| Crystal | Symmetry | Functional | Magnetization M [μB per atom] | experimental value |
|---|---|---|---|---|
| orthorhombic MnAs | Pnma, #62 | WC | 0.84 | MnAs (hexagonal NiAs-type, P63/mmc): saturation moment per atom 1.7 μB (single crystal, 0 K, magnetization) |